PBEsol+SOC run on NaLi₂ScP₂ (No. 164) (remark: doubtful: the gap is so narrow that the bands may be inverted) finished: hole effective mass (harmonic mean over directions) = 0.311 m0
DFT-LDA run on CoMn8 (I4/mmm) (remark: not the ground state; doubtful: it includes the strain energy of another functional's geometry) finished: ΔEf = -0.01 eV/atom
BLYP run on Cd₂HgZnSe₄ (No. 156) finished: ΔEf = -0.63 eV/atom
hybrid DFT (HSE06) run on Mg₅Pd (No. 189) finished: DOS near EF (about ±0.2 eV) = 0.323 states/eV per atom
hybrid DFT (HSE06) run on ZnPbPAs (R3m), on the lattice of ZnSnPAs finished: theoretical E_gap = 0.00 eV
DFT (PBEsol) run on InAl₅AsSb₅ (No. 156), -1.5% equibiaxial strain in (112̄0) finished: energy difference ΔE with respect to the unstrained lattice = 4.452 meV per atom, average of the two in-plane principal stresses (tension taken as positive) = -1.653 GPa
PBEsol+D4 run on RbKMgH₄ (No. 107), under an applied pressure of 5 GPa finished: volume = 13.5 A^3/atom
DFT (PBEsol) run on Hg₅S₃Te₂ (No. 119) finished: elastic tensor component C44 = 19.11 GPa, ν_VRH = 0.376, aggregate compressional wave velocity VP = 2.994 km s⁻¹, aggregate shear-wave velocity VS = 1.334 km s⁻¹, Debye temperature from elastic constants = 146.3 K
DFT (PBEsol) run on TaNi2Ga (Fm-3m) finished: lowest Γ-point phonon frequency excluding acoustic modes (imaginary reported as negative) = 139.0 cm-1
PBEsol+D3 run on trigonal barium disilicide (No. 164) finished: volume = 24.1 A^3/atom [measured: volume = 25.20 Å³/atom (diffraction)]
r²SCAN+rVV10 run on CrMn2Ru (Fm-3m) (remark: doubtful) finished: magnetic moment per atom = 2.58 μ_B/atom
GW (G₀W₀@HSE06) run on MgZn₃S₃Te (No. 156) finished: theoretical E_gap = 2.03 eV
mBEEF run on Li₂CdSnS₃Se (No. 8) finished: ΔEf = -0.98 eV/atom
DFT-LDA run on Cs4TlBr5 (I4) (remark: doubtful: it includes the strain energy of another functional's geometry) finished: ΔEf = -1.80 eV/atom
DFT-LDA run on Y₂Ag₂Se₃S (No. 8) finished: CBM effective mass = 0.84 m0
PET-OMAD-S (machine-learned potential) run on Sc₃TlC (No. 221) finished: aggregate compressional wave velocity VP = 5.690 km s⁻¹, aggregate shear-wave velocity VS = 3.562 km s⁻¹, Debye temperature from elastic constants = 444.0 K
r²SCAN-L run on InGaAsP (No. 115), ε_[001] = +0.75%, uniaxial finished: theoretical E_gap = 0.58 eV
mBEEF run on Pd₃In (No. 221) finished: volume = 15.8 A^3/atom
DFT (PBEsol) run on Ca₄Zn (No. 139), cell parameters taken from Sr₄Zn finished: avg. NN distance rNN = 3.586 angstrom, average distance from the Ca site to the atoms in its nearest-neighbour shell = 4.000 angstrom
SCAN+rVV10 run on Mg5STe4 (Imm2) finished: hole effective mass (harmonic mean over directions) = 0.604 m0
HSE12s run on ZrTaSi (No. 189) finished: DOS near EF (about ±0.2 eV) = 0.814 states/eV per atom
PET-MAD-S 1.6 (machine-learned potential) run on InGaAl3P5 (Imm2) finished: ΔEf = -0.61 eV/atom
mBEEF run on Hf₅GeN₈ (No. 166) finished: volume = 12.5 A^3/atom
MACE-MPA-0 (machine-learned potential) run on Mo2Co3Ag (P-6m2), on the lattice of Mo2Co3Ni finished: lowest Γ-point phonon frequency excluding acoustic modes (imaginary reported as negative) = 60.91 cm-1